Simulation summary

cubic potassium hexabromostannate; GGA-PBEsol; volume: 32.3 Å³/atom
FeCoB in Fmmm; PET-OMat-S (machine-learned potential); volume: 8.8 Å³/atom
Sn3S2Se4 in P-3m1, P-3m1 order with 17% unlike pairs; PBE+D3(BJ); volume: 24.4 Å³/atom
CuPt-ordered InAs0.5Sb0.5, (11-20)-plane biaxial strain: -1.6%; DFT-LDA; volume: 30.3 Å³/atom
MgHgI4 in P-4m2, +1.5% biaxial strain in the (001) plane; CHGNet 0.3.0+D3(BJ) (machine-learned potential); volume: 39.2 Å³/atom
ordered In0.5Ga0.5Te in I4/mcm, optimized at 4 GPa from an initial I4/mcm cell; SevenNet-l3i5 (machine-learned potential); volume: 27.4 Å³/atom
hexagonal gallium(III) nitride; TPSS; volume: 11.6 Å³/atom; vs experimental value: volume 11.52 Å³/atom (diffraction)
Pr4Fe3Sb8 in I-42m; GGA-PBE; volume: 25.9 Å³/atom
KSrZrNbO6 in P4/nmm, (001)-plane biaxial strain: +0.75%; PET-MAD-S 1.6 (machine-learned potential); volume: 13.7 Å³/atom
cubic zinc sulphide, (001)-plane biaxial strain: +1.5%; Stillinger-Weber (force field); volume: 20.0 Å³/atom; vs experimental value: unstrained ZnS (F-43m): volume 19.78 Å³/atom (diffraction)
HfZr2Ti3N6 in C2/m, (001)-plane biaxial strain: -1%; r²SCAN; volume: 10.7 Å³/atom
In2AlAs2Sb in P3m1, 3 GPa; DFT-LDA; volume: 26.5 Å³/atom
Hf5TaN6 in Amm2; GGA-PBE; volume: 11.5 Å³/atom
Li4TiS3O in Cmc21; SevenNet-l3i5 (machine-learned potential); volume: 16.9 Å³/atom
SiCO4 in Cmmm, 10 GPa; r2SCAN+rVV10; volume: 6.9 Å³/atom
zinc-blende indium(III) antimonide in F-43m, uniaxial strain ∥ [110]: +1%; WC; volume: 34.4 Å³/atom; vs experimental value: unstrained InSb (F-43m): volume 33.85 Å³/atom (diffraction)
titanium in P6/mmm, (10-10)-plane biaxial strain: +3%; MEAM (force field); volume: 18.1 Å³/atom; vs experimental value: unstrained Ti (P63/mmc): volume 17.66 Å³/atom (diffraction)
TiWCo6 in P4/mmm; GGA-PBE; volume: 11.5 Å³/atom
In5NP2As2 in R3m; CHGNet 0.3.0 (machine-learned potential); volume: 25.1 Å³/atom
LiPtGa2 in Fm-3m; vdW-DF2; volume: 17.0 Å³/atom; vs experimental value: volume 13.87 Å³/atom (diffraction)
alpha-quartz silicon dioxide in P3_221, (0001)-plane biaxial strain: +2.4%; GGA-PBEsol; volume: 13.5 Å³/atom; vs experimental value: unstrained SiO2 (P3121): volume 12.58 Å³/atom (diffraction)
WMoS3O in P1; CHGNet 0.3.0 (machine-learned potential); volume: 17.3 Å³/atom
Pb2ZrSnO6 in R3m; revPBE; volume: 15.1 Å³/atom
cesium sodium yttrium chloride in P4/mmm, ordered P4/mmm structure with 33% unlike-atom pairs; GGA-PBEsol; volume: 31.2 Å³/atom; vs experimental value: Cs2NaYCl6 (Fm-3m): volume 30.97 Å³/atom (diffraction)
SbFeSe3 in R3; SevenNet-0 (machine-learned potential); volume: 21.3 Å³/atom
NaCl-type tin(II) sulfide; PET-OMat-S (machine-learned potential); volume: 25.0 Å³/atom; vs experimental value: volume 24.39 Å³/atom (diffraction)
GeSi2N4 in Pm, (100)-plane biaxial strain: +2.4%; PET-OMAD-S (machine-learned potential); volume: 11.4 Å³/atom
CuBiSCl2 in Cmcm, uniaxial strain ∥ [010]: -1%; GGA-PBEsol (remark: doubtful: it relaxed to a cell whose proportions differ from the given one's by over 8%); volume: 20.9 Å³/atom; vs experimental value: unstrained CuBiSCl2 (Cmcm): volume 21.81 Å³/atom (diffraction)
LaLuTaNbO8 in P2, +2% biaxial strain in the (010) plane; GGA-PBEsol; volume: 12.9 Å³/atom
CdSnMoO6 in P312; PET-MAD-S 1.6 (machine-learned potential); volume: 12.7 Å³/atom
Zn3SSeTe in Cm, -1.6% uniaxial strain along [010]; GGA-PBE; volume: 23.9 Å³/atom
ScVPSb in P6_3mc, 20 GPa; PET-MAD-S 1.6 (machine-learned potential); volume: 16.1 Å³/atom